Crystal, Space group, System, measured, Theory, Volume per atom [Å3/atom]
Li12 Mn1 O7, "Pnma, No. 62", -, -, r²SCAN+U, 9
Bi1 Ga1 O3, "Cm, No. 8", -, -, r2SCAN, 13
As2 Ca2 I2 Mg1 Zn1, "P3m1, No. 156", -, -, HSE06, 30
O6 Sn1 Zr2, "P-3m1, No. 164", -, -, r²SCAN+rVV10, 11
O6 Ru1 V2, "P21/c, No. 14", -, -, r²SCAN+U, 10
LiCo2Rh, Pm, -, -, r2SCAN, 12
Cr1 F7 Mo1, "Cmcm, No. 63", -, -, r²SCAN+U+rVV10, 15
Zn3Sb2, C2/c, no spin, -, r²SCAN+rVV10, 24
Mn2 O4 Si1, "I-42d, No. 122", -, Mn2 O4 Si1 (Pnma): volume = 11.62 Å³/atom (diffraction), r2SCAN, 12
As1 Cd1 Ga1 O1, "P63, No. 173", -, -, r²SCAN+rVV10, 20
ReMn3C, Pm-3m, -, -, r2SCAN, 12
Ge2 Hf1 N4, "C2/m, No. 12", -, -, r2SCAN, 12